Formula; Symmetry; Theory; Result; experiment
ThRh3; Pm-3m; r²SCAN; E_f -0.73 eV per atom; formation enthalpy = -241 kJ/mol (high-temperature direct synthesis calorimetry)
KCoHfSe3; P21/m; r²SCAN; E_f -1.25 eV per atom; -
CoMnP2; P2_1/m, monoclinic; r²SCAN; DOS(E_F) 0.44 per eV per atom; -
NaCdAlCl6; P312; r²SCAN+rVV10; "minimum Al–Cl interatomic distance 2.34 Å; minimum Cd–Cl interatomic distance 2.61 Å; minimum Na–Cl interatomic distance 2.80 Å"; -